DFT results

Q: What does DFT-PBEsol give for ordered AlP0.5As0.5 (space group Pmn21, orthorhombic)?
A: The polycrystalline longitudinal sound velocity is 6.606 km s⁻¹, the polycrystalline shear wave velocity is 3.651 km s⁻¹ and the elastic-constant Debye temperature TD is 434.6 K.

Task: estimate the optB86b-vdW result for bcc Fe (space group Im-3m, cubic).
Answer: magnetization M 2.12 μ_B/atom
Experimentally, it has a saturation moment per atom of 2.22 μB (magnetization).

Task: estimate the DFT-r2SCAN result for Ti4NbN5 (space group R-3m, rhombohedral) (+1.6% uniaxial strain along [0001], other dimensions held).
Answer: calculated electronic band gap 0.00 eV

Task: estimate the CHGNet 0.3.0 (machine-learned potential) result for ordered Sc0.8Al0.2N (space group I4/mmm, tetragonal) (at 7.5 GPa).
Answer: atomic volume 10.6 Å3/atom

Q: What does DFT-r2SCAN give for Pb3HfTi2O9 (space group Cmmm, orthorhombic)?
A: The formation enthalpy is -2.65 eV/atom.

Task: estimate the revTPSS result for HfZrSe2Te2 (space group P2/m) (-2.4% uniaxial strain along [001]).
Answer: density of states within about 0.2 eV of the Fermi energy 0.159 states/eV per atom

Task: estimate the DFT-PBEsol result for Cd2Zn2S3Se (space group P3m1, trigonal) (-3% biaxial strain in the (0001) plane).
Answer: calculated electronic band gap 0.95 eV

Q: What does DFT-HSE06 give for Ru4Ge3C (space group R3, rhombohedral) (remark: doubtful: the step to a band edge, which was taken from another method's bands, may not hold here)?
A: The calculated electronic band gap is 0.56 eV.

Task: estimate the LDA+SOC result for hcp Nb.
Answer: density of states within about 0.2 eV of the Fermi energy 1.419 states/eV per atom

Q: What does DFT (LDA) give for IrAgO3 (space group Fd-3m, cubic)?
A: The formation enthalpy is -0.75 eV/atom.

Task: estimate the DFT-r2SCAN result for PtCu6 (space group R-3m) (-2% biaxial strain in the (0001) plane).
Answer: length of lattice vector a 2.564 Å, length of lattice vector c 44.20 Å, mass density 11.41 g/cm³, mean nearest-neighbor separation 2.528 Å, minimum first-shell distance around Pt 2.564 Å and distance from platinum to the furthest atom in its first coordination sphere 2.692 Å

Task: estimate the MACE-MPA-0 (machine-learned potential) result for LaGdO2S (space group P3m1, trigonal).
Answer: elastic modulus C44 62.58 GPa, Poisson's ratio (Voigt–Reuss–Hill average) 0.281, polycrystalline longitudinal sound velocity 5.228 km s⁻¹, polycrystalline shear wave velocity 2.888 km s⁻¹ and elastic-constant Debye temperature TD 361.4 K

Task: estimate the DFT-PBE result for NiFe7N2 (space group P4/mmm, tetragonal).
Answer: atomic volume 10.8 Å3/atom

Q: What does MACE-MPA-0 (machine-learned potential) give for SnHfSi2O8 (space group Pmmm, orthorhombic)?
A: The atomic volume is 10.5 Å3/atom.

Q: What does r²SCAN+rVV10 give for CoAl (space group P-6m2, hexagonal)?
A: The magnetization M is 0.45 μ_B/atom.

Q: What does DFT-PBE give for ordered Ge0.875Sn0.125 (space group P3m1, trigonal) (+3% biaxial strain in the (0001) plane) (remark: without LO-TO splitting)?
A: The ω_max(Γ) is 265 cm^-1.
Experimentally, Ge0.875Sn0.125 (alloy, diamond cubic, biaxially strained, Fd-3m) has a highest zone-centre phonon of 295 cm⁻¹ (film, 125 K, Raman spectroscopy).